Calculated properties

According to r²SCAN, a (001) slab of AuGaTe [P2_1/c] has a specific surface energy of 0.3 J/m^2. According to GGA-PBEsol, Mg32Rh31PbSi32 [Cm] has a mean atomic volume of 15 Å³/atom. At the r²SCAN level, a neutral oxygen vacancy defect in Sr4Sn4O11 [P1] (O-rich conditions) shows a formation energy of 3.3 eV. According to r2SCAN0, Ag8Bi7RuF32 [I4/mmm] has a mean atomic volume of 15 Å³/atom. According to HSE, Ca23CuF48 [Cmmm] has a theoretical Eg of 5.0 eV. At the r²SCAN level, CdPd3O4 [Pm-3n] shows a shear modulus of elasticity of 47 GPa and a Young's modulus E of 130 GPa. At the HSE level, LaBiV2O8 [I-4m2] shows a theoretical Eg of 4.6 eV. At the r²SCAN level, Li2Mn4N3 [P2_1/c] shows a bulk modulus K of 98 GPa. At the r²SCAN level, the (101) surface of TiRhGe [Pnma] shows a specific surface energy of 1.8 J/m^2. According to r²SCAN, MgAl2Se2S2 [R-3m] has a shear modulus of elasticity of 17 GPa and a Young's modulus E of 41 GPa. According to r2SCAN+rVV10, LaMgGa4 [P6/mmm] has a formation energy from the elements of -0.5 eV atom⁻¹. According to DD-r2SCANH with spin-orbit coupling, Al2Te2Se [Cc] has a theoretical Eg of 3.1 eV. According to HSE06 with spin-orbit coupling where it matters, averaged at 300 K, over all directions, Cu2In2Te3S [C2] has a HSE06 mean hole effective mass mh* of 0.48 m0. According to DD-r2SCANH with spin-orbit coupling, NaAlTe2 [I4/mcm] has a theoretical Eg of 2.4 eV. According to r2SCAN+U, DyFeO3 orthoferrite has a crystal density of 7.87 g cm⁻³ and a formation energy ΔEcp relative to the most competing phases of -18 meV per atom. Measurements on it find a density of 7.816 g/cm³ (single crystal, X-ray density, X-ray diffraction). At the r²SCAN level, NbAuAl2 [P4/mmm] shows a formation energy from the elements of -0.3 eV atom⁻¹. According to r²SCAN, CsYW2O8 [C2/c] has a crystal density of 7.22 g cm⁻³, a formation energy ΔEcp relative to the most competing phases of -4 meV per atom and an E_coh of 6.36 eV atom⁻¹. At the r²SCAN level, D024 TiPd3 [P63/mmc] shows a formation energy from the elements of -0.7 eV atom⁻¹. In experiments on it, the formation enthalpy is -260 kJ/mol. At the G0W0@r2SCAN, with spin-orbit coupling where it matters, at 300 K level, InAlO3 [P6_3/mmc] (start: r²SCAN, carriers: electrons) shows a DOS mass of electrons mde from G0W0 quasiparticle bands of 0.28 m0. According to r²SCAN, a (111) slab of CrCoPt2 [P4/mmm] has a ΔE_O* (r2SCAN) of -0.37 eV, a ΔE_C* (r2SCAN) of 2.48 eV and an E_ads(C) − E_ads(O) (r2SCAN) of 2.85 eV. At the r²SCAN level, a (001) slab of TmYPd [Pnma] shows a work function of 2.8 eV. At the r²SCAN level, ordered Hf0.5Zr0.5C [R-3m] shows a formation energy from the elements of -1.0 eV atom⁻¹. According to r²SCAN, the (100) surface of Ga3SiCN3 [Pmn21] has a specific surface energy of 2.1 J/m^2. According to r²SCAN, BeZnSi2P4 [C2] has a mean atomic volume of 18 Å³/atom.